Simulation summary

We ran PBEsol on Ti2C in P42/mnm (same cell size and shape as Zr2C) and found that its phonon contribution to the basal-plane electrical resistivity at 300 K is 75.03 micro-ohm cm, its phonon contribution to the c-axis resistivity at 300 K is 47.64 micro-ohm cm, its electron-phonon interaction constant lambda is 0.551 and its conduction-electron mean free path at 300 K is 2.103 nm. When Ta2CdC in P63/mmc is calculated with r2SCAN, the phonon contribution to the basal-plane electrical resistivity at 300 K is 45.31 micro-ohm cm, the phonon contribution to the c-axis resistivity at 300 K is 35.59 micro-ohm cm, the electron-phonon interaction constant lambda is 0.235 and the conduction-electron mean free path at 300 K is 9.477 nm. When CaAu5 in P6/mmm is calculated with PBEsol, the phonon contribution to the basal-plane electrical resistivity at 300 K is 16.86 micro-ohm cm, the phonon contribution to the c-axis resistivity at 300 K is 7.298 micro-ohm cm, the electron-phonon interaction constant lambda is 0.363 and the conduction-electron mean free path at 300 K is 11.62 nm. When TiTa2Nb3N6 in P3m1 is calculated with r2SCAN, the phonon contribution to the basal-plane electrical resistivity at 300 K is 38.67 micro-ohm cm, the phonon contribution to the c-axis resistivity at 300 K is 202.0 micro-ohm cm, the electron-phonon interaction constant lambda is 0.397 and the conduction-electron mean free path at 300 K is 11.48 nm. When Ta3TiC2Sn2 in P3m1 is calculated with r2SCAN, the phonon contribution to the basal-plane electrical resistivity at 300 K is 14.95 micro-ohm cm, the phonon contribution to the c-axis resistivity at 300 K is 68.85 micro-ohm cm, the electron-phonon interaction constant lambda is 0.465 and the conduction-electron mean free path at 300 K is 6.520 nm. When Sc2AsSe in P63/mmc (same cell size and shape as Sc2AsTe) is calculated with PBEsol, the phonon contribution to the basal-plane electrical resistivity at 300 K is 26.15 micro-ohm cm, the phonon contribution to the c-axis resistivity at 300 K is 115.7 micro-ohm cm, the electron-phonon interaction constant lambda is 0.314 and the conduction-electron mean free path at 300 K is 5.335 nm. When V2CAl in R-3m is calculated with r2SCAN, the phonon contribution to the basal-plane electrical resistivity at 300 K is 43.20 micro-ohm cm, the phonon contribution to the c-axis resistivity at 300 K is 51.01 micro-ohm cm, the electron-phonon interaction constant lambda is 0.690 and the conduction-electron mean free path at 300 K is 2.618 nm. Experiment gives V2CAl (MAX phase) a resistivity of 25 μΩ cm (300 K, residual resistivity ratio 7.1). Experiment gives V2CAl (P63/mmc) a resistivity of 80 μΩ cm (polycrystal, 295 K, four-probe). We ran r2SCAN on LaScRu in P4/nmm (remark: doubtful) and found that its phonon contribution to the basal-plane electrical resistivity at 300 K is 49.23 micro-ohm cm, its phonon contribution to the c-axis resistivity at 300 K is 65.10 micro-ohm cm, its electron-phonon interaction constant lambda is 0.392 and its conduction-electron mean free path at 300 K is 4.198 nm. We ran r2SCAN on Ti4GaGeN2 in P-6m2 and found that its phonon contribution to the basal-plane electrical resistivity at 300 K is 20.79 micro-ohm cm, its phonon contribution to the c-axis resistivity at 300 K is 46.03 micro-ohm cm, its electron-phonon interaction constant lambda is 0.370 and its conduction-electron mean free path at 300 K is 5.824 nm. We ran PBEsol on Ru2GaP in P4/mmm (same cell size and shape as Ru2AlP) and found that its phonon contribution to the basal-plane electrical resistivity at 300 K is 4.989 micro-ohm cm, its phonon contribution to the c-axis resistivity at 300 K is 7.593 micro-ohm cm, its electron-phonon interaction constant lambda is 0.216 and its conduction-electron mean free path at 300 K is 23.84 nm. When ordered Hf1.5Zr0.5CN in P4mm is calculated with PBEsol, the phonon contribution to the basal-plane electrical resistivity at 300 K is 9.851 micro-ohm cm, the phonon contribution to the c-axis resistivity at 300 K is 26.77 micro-ohm cm, the electron-phonon interaction constant lambda is 0.354 and the conduction-electron mean free path at 300 K is 12.19 nm. We ran r2SCAN on TaNb2MoP4 in P3m1 and found that its phonon contribution to the basal-plane electrical resistivity at 300 K is 29.64 micro-ohm cm, its phonon contribution to the c-axis resistivity at 300 K is 27.35 micro-ohm cm, its electron-phonon interaction constant lambda is 0.210 and its conduction-electron mean free path at 300 K is 10.20 nm. When Pt2Ga2Al in P-3m1 (on the lattice of Ni2Ga2Al) is calculated with r2SCAN, the phonon contribution to the basal-plane electrical resistivity at 300 K is 4.303 micro-ohm cm, the phonon contribution to the c-axis resistivity at 300 K is 6.047 micro-ohm cm, the electron-phonon interaction constant lambda is 0.169 and the conduction-electron mean free path at 300 K is 32.09 nm. We ran PBEsol on VMoAs2 in P-3m1 (same cell size and shape as VMoP2) and found that its phonon contribution to the basal-plane electrical resistivity at 300 K is 21.84 micro-ohm cm, its phonon contribution to the c-axis resistivity at 300 K is 14.45 micro-ohm cm, its electron-phonon interaction constant lambda is 0.247 and its conduction-electron mean free path at 300 K is 7.403 nm. We ran PBEsol on CuNi2Si in I4/mcm (on the lattice of PtNi2Si) and found that its phonon contribution to the basal-plane electrical resistivity at 300 K is 25.78 micro-ohm cm, its phonon contribution to the c-axis resistivity at 300 K is 10.90 micro-ohm cm, its electron-phonon interaction constant lambda is 0.313 and its conduction-electron mean free path at 300 K is 6.928 nm. We ran r2SCAN on Y2Pt3AuAl2 in P3m1 (same cell size and shape as Y2Pt3NiAl2) and found that its phonon contribution to the basal-plane electrical resistivity at 300 K is 15.04 micro-ohm cm, its phonon contribution to the c-axis resistivity at 300 K is 40.63 micro-ohm cm, its electron-phonon interaction constant lambda is 0.359 and its conduction-electron mean free path at 300 K is 8.105 nm. When HfTiBS in P63mc is calculated with r2SCAN, the phonon contribution to the basal-plane electrical resistivity at 300 K is 18.84 micro-ohm cm, the phonon contribution to the c-axis resistivity at 300 K is 120.0 micro-ohm cm, the electron-phonon interaction constant lambda is 0.350 and the conduction-electron mean free path at 300 K is 5.720 nm. We ran r2SCAN on Nb4InSiC2 in P-6m2 and found that its phonon contribution to the basal-plane electrical resistivity at 300 K is 25.69 micro-ohm cm, its phonon contribution to the c-axis resistivity at 300 K is 73.82 micro-ohm cm, its electron-phonon interaction constant lambda is 0.350 and its conduction-electron mean free path at 300 K is 6.769 nm. When Sc2SbSe in R3m (same cell size and shape as Sc2SbTe) is calculated with r2SCAN, the phonon contribution to the basal-plane electrical resistivity at 300 K is 102.8 micro-ohm cm, the phonon contribution to the c-axis resistivity at 300 K is 268.4 micro-ohm cm, the electron-phonon interaction constant lambda is 0.842 and the conduction-electron mean free path at 300 K is 1.888 nm. When fluorite-type CoSi2 (-2% uniaxial deformation along [111]) is calculated with r2SCAN, the phonon contribution to the basal-plane electrical resistivity at 300 K is 8.933 micro-ohm cm, the phonon contribution to the c-axis resistivity at 300 K is 8.853 micro-ohm cm, the electron-phonon interaction constant lambda is 0.391 and the conduction-electron mean free path at 300 K is 11.11 nm. In the lab, unstrained CoSi2 (Fm-3m) shows a resistivity of 15 μΩ cm (single crystal, 298 K, high residual resistivity from defects) and a resistivity of 24 μΩ cm. When TiWSi in I4mm is calculated with r2SCAN, the phonon contribution to the basal-plane electrical resistivity at 300 K is 36.82 micro-ohm cm, the phonon contribution to the c-axis resistivity at 300 K is 25.65 micro-ohm cm, the electron-phonon interaction constant lambda is 0.359 and the conduction-electron mean free path at 300 K is 5.641 nm. We ran r2SCAN on Mo4Al3 in I4/mmm and found that its phonon contribution to the basal-plane electrical resistivity at 300 K is 50.76 micro-ohm cm, its phonon contribution to the c-axis resistivity at 300 K is 167.1 micro-ohm cm, its electron-phonon interaction constant lambda is 0.903 and its conduction-electron mean free path at 300 K is 3.806 nm. We ran r2SCAN on HfVInN in P-3m1 and found that its phonon contribution to the basal-plane electrical resistivity at 300 K is 34.10 micro-ohm cm, its phonon contribution to the c-axis resistivity at 300 K is 130.0 micro-ohm cm, its electron-phonon interaction constant lambda is 0.439 and its conduction-electron mean free path at 300 K is 4.858 nm. We ran r2SCAN on Ta2ZrC3 in P4/nmm (remark: doubtful) and found that its phonon contribution to the basal-plane electrical resistivity at 300 K is 42.30 micro-ohm cm, its phonon contribution to the c-axis resistivity at 300 K is 23.96 micro-ohm cm, its electron-phonon interaction constant lambda is 1.257 and its conduction-electron mean free path at 300 K is 3.636 nm. When VMo in P4/nmm (2/2 superlattice) is calculated with PBEsol, the phonon contribution to the basal-plane electrical resistivity at 300 K is 5.822 micro-ohm cm, the phonon contribution to the c-axis resistivity at 300 K is 6.298 micro-ohm cm, the electron-phonon interaction constant lambda is 0.303 and the conduction-electron mean free path at 300 K is 11.17 nm. When Zn2Ag2Al in I4/mmm is calculated with r2SCAN, the phonon contribution to the basal-plane electrical resistivity at 300 K is 5.098 micro-ohm cm, the phonon contribution to the c-axis resistivity at 300 K is 6.628 micro-ohm cm, the electron-phonon interaction constant lambda is 0.388 and the conduction-electron mean free path at 300 K is 17.05 nm. We ran PBEsol on Nb3Mo2Ru in P4/mmm (same cell size and shape as V3Mo2Ru) and found that its phonon contribution to the basal-plane electrical resistivity at 300 K is 6.842 micro-ohm cm, its phonon contribution to the c-axis resistivity at 300 K is 10.83 micro-ohm cm, its electron-phonon interaction constant lambda is 0.382 and its conduction-electron mean free path at 300 K is 11.73 nm. When TiAuIn2 in P4/mmm is calculated with r2SCAN, the phonon contribution to the basal-plane electrical resistivity at 300 K is 26.53 micro-ohm cm, the phonon contribution to the c-axis resistivity at 300 K is 19.05 micro-ohm cm, the electron-phonon interaction constant lambda is 0.319 and the conduction-electron mean free path at 300 K is 7.558 nm. We ran r2SCAN on CaNiSi3 in I4mm and found that its phonon contribution to the basal-plane electrical resistivity at 300 K is 16.10 micro-ohm cm, its phonon contribution to the c-axis resistivity at 300 K is 26.64 micro-ohm cm, its electron-phonon interaction constant lambda is 0.409 and its conduction-electron mean free path at 300 K is 8.939 nm. We ran r2SCAN on LaCu2P2 in P-3m1 and found that its phonon contribution to the basal-plane electrical resistivity at 300 K is 22.32 micro-ohm cm, its phonon contribution to the c-axis resistivity at 300 K is 24.48 micro-ohm cm, its electron-phonon interaction constant lambda is 0.351 and its conduction-electron mean free path at 300 K is 6.780 nm. When Co2Al2Ge in P-3m1 is calculated with r2SCAN, the phonon contribution to the basal-plane electrical resistivity at 300 K is 9.873 micro-ohm cm, the phonon contribution to the c-axis resistivity at 300 K is 17.01 micro-ohm cm, the electron-phonon interaction constant lambda is 0.220 and the conduction-electron mean free path at 300 K is 9.953 nm. We ran r2SCAN on Ta2GaB in P63/mmc and found that its phonon contribution to the basal-plane electrical resistivity at 300 K is 16.20 micro-ohm cm, its phonon contribution to the c-axis resistivity at 300 K is 12.52 micro-ohm cm, its electron-phonon interaction constant lambda is 0.202 and its conduction-electron mean free path at 300 K is 14.85 nm.